ZnSnCl6 (space group R-3), +1.5% biaxial strain in the (0001) plane
functional: PBEsol
volume: 23.1 Å³/atom

VMo3S2Se6 (space group P3m1, trigonal)
functional: rev-vdW-DF2
formation energy: -0.60 eV/atom

ZnHgPb3S5 (space group R3m, rhombohedral)
functional: r2SCAN
computed smallest direct gap: 1.192 eV

Ga8Si3GeO4 (space group C2, monoclinic), -3% biaxial strain in the (100) plane
functional: PBEsol
volume: 16.1 Å³/atom

NiAgIn2 (space group P21/m)
functional: LDA
density of states within about 0.2 eV of the Fermi level: 0.453 states/eV per atom

In3Pd4Sb (space group Cmmm, orthorhombic)
functional: PBEsol
remark: doubtful
density of states within about 0.2 eV of the Fermi level: 0.461 states/eV per atom

beta-HgS, +0.75% biaxial strain in the (001) plane
functional: PBEsol
volume: 25.6 Å³/atom
lab value: unstrained HgS (F-43m): volume = 25.05 Å³/atom (diffraction)

AlCu3Pt (space group Imm2, orthorhombic), +3.38% shear strain between [001] and [100]
functional: PBEsol
density of states within about 0.2 eV of the Fermi level: 0.311 states/eV per atom
energy relative to the unstrained cell: 2.373 meV/atom
shear stress: 1.792 GPa

CrCuO4 (space group Cmcm, orthorhombic), +1.6% uniaxial strain along [100]
functional: PBEsol
spin polarisation near the Fermi level: -49.92 %
largest spin moment on one atom: 0.572 μB
energy relative to the unstrained cell: 1.267 meV/atom
uniaxial stress, positive in tension: 2.261 GPa

A15 V3Pt (space group Pm-3n), +2% biaxial strain in the (001) plane, other dimensions held
functional: MS-PBEl
density of states within about 0.2 eV of the Fermi level: 1.389 states/eV per atom

TaRbBr6 (space group R-3m, rhombohedral)
functional: PET-MAD-S 1.6 (machine-learned potential)
elastic constant C44: 6.78 GPa
Poisson's ratio (Hill average): 0.364

Ge5Si5C2 (space group Cm), +2.4% uniaxial strain along [010]
functional: MS-PBEl
density of states within about 0.4 eV of the Fermi level: 0.097 states/eV per atom

Sc2BaTe4O12 (space group P-1, triclinic)
functional: PBEsol
mean electron effective mass: 1.28 m_e

CuLaSrS3 (space group Cmcm, orthorhombic)
functional: PET-OMAD-S (machine-learned potential)
volume: 22.9 Å³/atom

Ga3PdAgRhY3 (space group P-6, hexagonal), +0.75% uniaxial strain along [11-20]
functional: PBEsol
volume: 19.3 Å³/atom

RuTiO3 (space group R-3m, rhombohedral)
functional: r2SCAN
density of states within about 0.2 eV of the Fermi level: 0.583 states/eV per atom
largest spin moment on one atom: 0.000 μB

C4H12Br4FeAs (space group F-43m, cubic)
functional: r2SCAN+D3(BJ)
net magnetic moment: 0.23 μB/atom

Ba2SiO4 (space group P2_1/m, monoclinic)
functional: HSE06
remark: doubtful
hole mass (harmonic mean over directions): 4.266 m_e

C2H4O2SSe (space group Pc), at 6 GPa
functional: LDA
hole mass (harmonic mean over directions): 1.099 m_e

Fe2NbSr3O9 (space group P-3m1, trigonal)
functional: OFR2
volume: 11.7 Å³/atom

TiK2N2 (space group P-3m1, trigonal), -1.2% biaxial strain in the (0001) plane
functional: PBEsol
density of states within about 0.2 eV of the Fermi level: 0.427 states/eV per atom
energy relative to the unstrained cell: 3.067 meV/atom
mean in-plane stress, positive in tension: -2.289 GPa

Ga3Ni12Co (space group P4/mmm, tetragonal)
functional: r2SCAN
density of states within about 0.4 eV of the Fermi level: 0.703 states/eV per atom
spin polarisation near the Fermi level: -56.05 %
largest spin moment on one atom: 2.058 μB

Mn2HgMgTe4 (space group R3m, rhombohedral)
functional: r2SCAN
remark: not the ground state
formation energy: -0.59 eV/atom

MoCr4Hf2Ta (space group Pmmm, orthorhombic)
functional: optB86b-vdW
computed band gap: 0.00 eV